DFT results

## ZrTiAs2Te2 in Imm2, (100) surface, 3.6 Å film
HISS results
ionization potential: 4.9 eV

## monoclinic LaBiO3(010) in P21/c, no. 14, film thickness 12.7 Å
TASK results
remark: doubtful: the cells may differ in a second way, such as a distortion that only some of them made, so their differences needn't come from the stated change
ionization potential: 4.7 eV

## WSTe, neutral W_{Te} defect in a sheet, 48-atom host supercell
EV93 results
remark: doubtful
ionization potential: 4.6 eV

## orthorhombic ScNiGe(010) in Pnma, no. 62, film thickness 4.0 Å
r²SCAN results
ionization potential: 4.1 eV

## tetragonal BaCaPb(001) in P4/nmm, no. 129, film thickness 8.4 Å
LDA results
ionization potential: 2.3 eV

## W2Mo3Se10 in Cm, sheet, 2 layers
LDA results
remark: doubtful
ionization potential: 5.3 eV

## trigonal SrGa2Si2(11-20) in P-3m1, no. 164, film thickness 4.2 Å
r²SCAN results
ionization potential: 4.0 eV

## K2SCl4Br2 in I4/m, (101) surface, 5.7 Å film
GGA-PBEsol results
ionization potential: 6.4 eV

## monoclinic Sr2SiF8(001) in C2/m, no. 12, film thickness 13.1 Å
sX-LDA results
ionization potential: 8.4 eV

## Mn2CoO6, sheet
r²SCAN results
ionization potential: 8.5 eV

## monoclinic Mg2HfO4(100) in C2/m, no. 12, film thickness 15.8 Å
r²SCAN results
ionization potential: 6.6 eV

## ScPdP in Pnma, (010) surface, 7.6 Å film
vdW-DF-C09 results
ionization potential: 4.1 eV

## orthorhombic ZrSe2(100) in Pca21, no. 29, film thickness 10.0 Å
r²SCAN results
ionization potential: 4.4 eV
experimental value: ZrSe2 (P-3m1): ionisation energy 6.12 eV (single crystal, (001) face, photoemission)

## triclinic W2RuSe4(001) in P-1, no. 2, film thickness 13.4 Å
GGA-PBEsol results
ionization potential: 5.0 eV

## orthorhombic Rb2PdSe2(100) in Immm, no. 71, film thickness 7.6 Å
HSE06 results
ionization potential: 3.0 eV

## cubic MoCoSi(110) in F-43m, no. 216, film thickness 7.8 Å
LDA results
ionization potential: 4.8 eV